First-principles data

Compound & Symmetry & Case & Functional & Remark & Result & experiment \\
\hline
SiGeC₂ & #187 & (101̄0) biaxial strain, ε = -2.25% & HSE06 & doubtful: it includes the strain energy of another functional's geometry & E(ε) − E(0) 10.73 meV atom⁻¹ & - \\
2H-tungsten telluride & - & - & LDA & - & volume per atom 24 Å³/atom & - \\
Zn2CdTe3 & Cmc21 & - & PBEsol+D3(BJ) & doubtful: it includes the strain energy of another functional's geometry & formation enthalpy -0.3 eV atom⁻¹ & - \\
α′-Ag3In & Pm-3m & - & MACE-MPA-0 (machine-learned potential) & - & volume per atom 19 Å³/atom & volume = 17.79 Å³/atom (diffraction) \\
Li₂Fe₃TeO₈ & #186 & - & PBE+D2 & - & net magnetic moment μ 1.0 μB/atom & - \\
Nb4CNS2 & P-3m1 & +2.4% shear strain between [1-100] and [0001] & PBE & - & density of states within about 0.2 eV of the Fermi energy 0.549 states/eV per atom; E(ε) − E(0) 2.342 meV atom⁻¹; shear stress σs 2.235 GPa & - \\
wurtzite ZnTe & P63mc & - & AM05 & - & volume per atom 28 Å³/atom & volume = 27.59 Å³/atom (diffraction) \\
GaAlPSb & #156 & - & WC & - & volume per atom 24 Å³/atom & - \\
Zn₄WO₇ & #216 & (111) biaxial strain, ε = +1% & SevenNet-l3i5 (machine-learned potential) & - & volume per atom 14 Å³/atom & - \\
Pd₂Ni₂SiGe₃ & #6 & (001) biaxial strain, ε = +1.5% & PBEsol & - & volume per atom 14 Å³/atom & - \\
Ta₂NbN₃ & #155 & (101̄0) biaxial strain, ε = -1.6% & LDA & - & E(ε) − E(0) 14.68 meV atom⁻¹; ⟨σ∥⟩ (tension positive) -13.80 GPa & - \\
HfZrN & Pm & -0.75% biaxial strain in the (001) plane & PBEsol & - & calculated energy gap 0.0 eV & - \\
SrAl₂HfO₆ & #123 & fixed BaAl₂HfO₆ cell & HSEsol & - & calculated energy gap 3.4 eV & - \\
SnSi₃O₈ & #42 & - & PBE & - & electron effective mass 0.81 m₀ & - \\
CdMnZnS₃ & #44 & (001) biaxial strain, ε = -1.5% & PBEsol & doubtful & orientationally averaged effective hole mass (harmonic average) 2.766 m₀ & - \\
MgZnSn₂O₆ & #146 & (112̄0) biaxial strain, ε = +1% & PBE & - & electron effective mass 0.23 m₀ & - \\
Ti₂CN & #166 & fixed Hf₂CN cell & r2SCAN & - & density of states within about 0.2 eV of the Fermi energy 0.438 states/eV per atom; mean carrier speed at the Fermi energy 4.734 10⁵ m/s & - \\
LaY₅Ta₂O₁₄ & #12 & - & PBE & doubtful: it includes the strain energy of another functional's geometry & formation enthalpy -3.4 eV atom⁻¹ & - \\
CaCu5-type lanthanum pentanickel & - & (0001) biaxial strain, ε = -0.8% & PBEsol & - & out-of-plane strain normal to (0001) 0.559 % & - \\
GeHf2N4 & P21/m & - & RPBE & - & electron effective mass 0.42 m₀ & - \\
MgCdZn2O4 & Cm & +1% biaxial strain in the (001) plane & PBE & - & d_max from Cd to its first coordination shell 2.210 angstrom; out-of-plane strain normal to (001) -1.131 % & - \\
Fe (elemental iron) & #225 & - & optB88-vdW & doubtful & volume per atom 10 Å³/atom & volume = 11.58 Å³/atom (diffraction) \\
berlinite aluminum orthophosphate & #152 & - & PBE & - & calculated min. direct gap 5.633 eV & - \\
CdIn₂ & #225 & - & SevenNet-0 (machine-learned potential) & - & vL (polycrystal) 2.629 km s⁻¹; polycrystalline shear wave velocity 0.892 km s⁻¹; elastic Debye temperature θD 98.93 K & - \\
Pd (palladium) & #225 & - & r2SCAN & - & single-crystal elastic constant C44 64.17 GPa; Poisson's ratio from the Hill-averaged bulk and shear moduli 0.395; vL (polycrystal) 4.502 km s⁻¹; polycrystalline shear wave velocity 1.873 km s⁻¹; elastic Debye temperature θD 256.1 K & C44 = 71.7 GPa (single crystal), Poisson's ratio = 0.39 (fcc, 298 K, annealed), longitudinal speed of sound = 4.57 km/s (ultrasonic), transverse speed of sound = 1900 m/s (fcc), Debye temperature = 274 K (bulk value) \\
Ti3P2S3 & P-62m & -1% biaxial strain in the (0001) plane & PET-MAD-S 1.6 (machine-learned potential) & - & E(ε) − E(0) 3.870 meV atom⁻¹; ⟨σ∥⟩ (tension positive) -3.702 GPa & - \\
Rb6AuCuO2 & P-6m2 & +2.4% biaxial strain in the (0001) plane & PBEsol & - & out-of-plane strain normal to (0001) -0.211 % & - \\
SnSiO4 & Cmmm & - & r2SCAN & - & formation enthalpy -2.3 eV atom⁻¹ & - \\
CoPS₃ (cobalt thiophosphate) & - & two-dimensional structure & PBEsol & - & E_vac − EF 4.8 eV & - \\
ZrWS₂ & #25 & - & GFN1-xTB (tight binding) & doubtful: it relaxed to a cell whose proportions differ from the given one's by over 8% & min. optical phonon freq. at Γ (imag. as negative) 50.84 cm^-1 & - \\
AlBNAs & #160 & (101̄0) biaxial strain, ε = -1.5% & PBEsol & - & out-of-plane strain normal to (101̄0) 0.621 % & - \\
wurtzite gallium(III) nitride & #186 & - & PBE & - & min. optical phonon freq. at Γ (imag. as negative) 136.4 cm^-1; ⟨ε∞⟩ 6.033 & electronic permittivity = 5.35 (wurtzite, high-frequency) \\